First-principles data

ZrSrTeO$_6$ (space group No. 149) | DD-RSH-CAM with spin-orbit coupling | calculated energy by which the lowest direct gap exceeds the band gap with the DD-RSH-CAM functional: 0.06 eV
A15 SnZr$_3$ | r²SCAN, from the optical spectrum | intraband plasma frequency: 3.66 eV
AuK$_2$Sb (space group No. 63) | r²SCAN | net spin moment: 0.00 μB/atom
La2Si2O7 (space group C2/m) | r²SCAN | volume: 14.7 Å³/atom [expt.: La2Si2O7 (P-1): volume 13.17 Å³/atom (diffraction)]
Fe$_5$Mn (space group No. 38) | r²SCAN | volume: 12.6 Å³/atom
ZnCd$_3$S$_4$(331) (space group No. 215) | r²SCAN+rVV10 | surface energy γ: 0.74 J m⁻²
MnNa$_2$O$_3$ (space group No. 12) | r²SCAN+U (remark: without scattering by spins) | r2SCAN+U phonon thermal conductivity in the a direction at 300 K from Boltzmann transport theory: 12.69 W/(m·K) | lattice contribution to the thermal conductivity along b at 300 K (Peierls–Boltzmann equation, r2SCAN with a Hubbard U correction): 9.81 W/(m·K) | κ$_L$ along c at 300 K (r2SCAN+U, phonon BTE): 7.09 W/(m·K) | phonon thermal conductivity κ$_{ph}$ in the direction where it is highest, from the Boltzmann equation with r2SCAN+U at 300 K: 12.76 W/(m·K) | average lattice thermal conductivity of the isotopically pure crystal at 300 K (BTE, r2SCAN+U): 9.80 W/(m·K)
MnMoV$_2$B$_4$ (space group No. 25) | r²SCAN | E$_{form}$: -0.69 eV atom⁻¹
TaLiSe$_3$ (space group No. 5) | r²SCAN+rVV10 | theoretical density: 6.23 g/cm3 | energy above the convex hull of competing phases: 18 meV/atom | cohesion energy: 4.62 eV atom⁻¹
GeS$_2$ (space group No. 72) | r²SCAN+rVV10 | theoretical density: 2.94 g/cm3 | energy above the convex hull of competing phases: 39 meV/atom | cohesion energy: 3.77 eV atom⁻¹ [expt.: GeS2 (orthorhombic, Fdd2): density 3.01 g/cm³ (298 K); GeS2 (phase not stated): cohesive energy 3.63 eV per atom (heats of formation)]
Lu$_2$TeO$_6$ (space group No. 136) | r²SCAN | E$_{form}$: -2.70 eV atom⁻¹
InScS$_3$ (space group No. 36) | Boltzmann equation in r²SCAN+rVV10 | relative coherence contribution to the lattice thermal conductivity at 300 K (BTE, r2SCAN): 2.24 % | lattice thermal conductivity anisotropy ratio κ$_{max}$/κ$_{min}$ at 300 K (BTE, r2SCAN): 5.97 | κ$_{lat}$ along the lowest-conductivity axis (T = 300 K, r2SCAN+rVV10): 1.39 W/(m·K) | mean phonon Γ/ω (r2SCAN+vdW, 300 K): 1.8 % | BTE-calculated mean phonon thermal conductivity κ$_{ph}$ at 300 K using the r²SCAN functional: 5.23 W/(m·K)
ZnLaPO (space group No. 129) | r²SCAN | volume: 18.1 Å³/atom
SrGaBO$_3$F$_2$ (space group No. 190) | r²SCAN | lattice thermal conductivity along the most conductive direction at 300 K (BTE, r2SCAN): 1.63 W/(m·K)
IrCoCa$_2$O$_6$ (space group No. 14) | r²SCAN | E$_{form}$: -1.97 eV atom⁻¹
FeSrSbO$_5$ (space group No. 15) | r²SCAN+U (remark: without LO-TO splitting) | highest-frequency Γ mode without LO–TO splitting: 813 1/cm